First-principles data

compound & space group & case & theory & remark & result & experiment \\
\hline
trigonal Ge$_3$Si$_8$C & P3m1, trigonal & - & HSE & - & calculated energy band gap 0.0 eV & - \\
monoclinic Nb$_2$Rb$_3$S$_{11}$ & C2/c, monoclinic & at the lattice parameters of K$_3$Nb$_2$S$_{11}$ & GGA-PBEsol & without LO-TO splitting & ω$_{max}$(Γ) 518 cm⁻¹ & - \\
Rb3K2CuAsP & R-3m & R-3m order with 0% unlike pairs & GGA-PBEsol & - & calculated energy band gap 0.8 eV & - \\
rhombohedral GaIn$_4$N$_4$Sb & R3m, rhombohedral & at the lattice parameters of In$_4$AlN$_4$Sb & optB88-vdW & - & mean density of states in a window of roughly ±0.2 eV centred on E$_F$ 0.141 states/eV per atom & - \\
trigonal MoZrHfS$_6$ & P-31c, trigonal & - & PET-OMat-S (machine-learned potential) & doubtful: it includes the strain energy of another functional's geometry & total-energy difference E − E(ordered P312) -3.487 meV atom⁻¹ & - \\
Be3Zn3SeTe5 & P3m1 & - & GGA-PBEsol & - & Debye temperature (elastic) 273.4 K & - \\
S & Pnnm & +2.4% biaxial strain in the (010) plane, other dimensions held & vdW-DF-C09 & - & calculated energy band gap 2.1 eV & unstrained S (Fddd): band gap 2.65 eV (298 K) \\
rhombohedral COS & R3m, rhombohedral & P = 8 GPa & HSE06+D3 & - & relative volume change -35.54 % & - \\
tetragonal RhLa$_3$S$_2$ & I4/mmm, tetragonal & - & PET-OMat-S (machine-learned potential) & without LO-TO splitting & ω$_{max}$(Γ) 231 cm⁻¹ & - \\
orthorhombic MoNi$_2$Ge$_2$Si$_4$ & C222, orthorhombic & - & GGA-PBEsol & - & mean density of states in a window of roughly ±0.2 eV centred on E$_F$ 0.579 states/eV per atom & - \\
tetragonal AlY$_4$S$_3$ & I4/mmm, tetragonal & - & vdW-DF3-opt1 & - & mean atomic volume 22 Å³ per atom & - \\
tetragonal BiLi$_3$Se$_4$ & I-42m, tetragonal & - & r2SCAN+D3(BJ) & - & calculated energy band gap 0.9 eV & - \\
orthorhombic Ga$_3$Sc$_4$Ge & Pmm2, orthorhombic & - & r2SCAN-L & doubtful: it includes the strain energy of another functional's geometry & heat of formation -0.7 eV atom⁻¹ & - \\
tetragonal CuPt$_4$Ni$_3$ & P4/mmm, tetragonal & [001] axis strained by +3%, remaining dimensions unchanged & r²SCAN & doubtful & orbital moment m$_{orb}$ of the most strongly magnetic element 0.045 μ_B; energy difference ΔE with respect to the unstrained lattice 9.919 meV atom⁻¹; uniaxial stress (tension positive) 7.668 GPa & - \\
high-temperature hexagonal Al$_2$BaO$_4$ & - & -1.2% isotropic strain within the (0001) plane & GGA-PBEsol & doubtful & reciprocal of the direction-averaged inverse hole effective mass 2.217 m₀ & - \\
Heusler Pd$_2$MnSb & Fm-3m, cubic & - & DFT-LDA & - & mean density of states in a window of roughly ±0.2 eV centred on E$_F$ 0.451 states/eV per atom; ⟨v$_F$⟩ 5.256 10⁵ m/s; near-E$_F$ spin polarization -17.46 %; maximum atom-resolved spin moment 3.860 μ_B & ordered moment 4.4 μB (for Mn, magnetic and neutron diffraction study) \\